DFT results

NiO2F in #20; DFT (PBEsol); lattice parameter a 5.230 Å; length of lattice vector b 6.115 Å; unit-cell parameter c 4.682 Å; density 4.866 g/cm^3; average distance from each atom to its closest neighbor 1.596 Å
Cd2Zn2SeTe3 in #115; HSE06 hybrid DFT; E_f -0.63 eV/atom
TaSi in #65; DFT (PBEsol); mean density of states in a window of roughly ±0.2 eV centred on EF 0.411 states/eV per atom; mean carrier speed at the Fermi energy 8.331 10⁵ m/s
C2H18CdN2O12S2 in P-1, -0.8% biaxial strain in the (001) plane; HSE06+D3; calculated E_gap 6.77 eV
TaCo4Al5 in #123, (001)-plane biaxial strain: -0.5%; r2SCAN meta-GGA; out-of-plane strain normal to (001) 0.417 %
Sc4Ag2ZnAl in #166; r2SCAN meta-GGA; volume 19.6 Å3/atom
Ni2SnSb in #187, (11-20)-plane biaxial strain: +2.25%; r2SCAN meta-GGA; out-of-plane strain normal to (11-20) -2.333 %
Mg2Mn2S3Te in #8, all spins aligned parallel; LDA+U; maximum site-projected spin moment 4.291 Bohr magnetons
BaSr2CaS4 in Cmmm, -3% biaxial strain in the (001) plane; MS0; volume 26.9 Å3/atom
Zr3MoCo2Cu2 in #99; DFT-LDA (remark: doubtful: it includes the strain energy of another functional's geometry); E_f -0.04 eV/atom
Pd3Se4 in C2/m, -1.5% uniaxial strain along [100]; HSE06 hybrid DFT; volume 19.3 Å3/atom
TiNi5Cu2 in #139, (001)-plane biaxial strain: -0.8%; DFT (PBEsol); elastic strain energy 0.968 meV per atom; direction-averaged in-plane stress σip (positive for tension) -1.587 GPa
Bi2Sb4Se9 in #2; MACE-MPA-0+D3(BJ) (machine-learned potential); E_f -0.36 eV/atom
paratellurite (tellurium dioxide), -2% [001] uniaxial strain; TM; calculated direct band gap 3.106 eV; vs measured: unstrained TeO2 (alpha-TeO2 (paratellurite), P41212): smallest direct gap = 3.79 eV (powder, diffuse reflectance spectroscopy)
Rh3Zn2As in #164; r2SCAN-L; E_f -0.39 eV/atom
NaBaHgBi in #216; PET-OMAD-S (machine-learned potential) (remark: without LO-TO splitting); highest phonon wavenumber at q = 0 (without LO–TO splitting) 123 cm⁻¹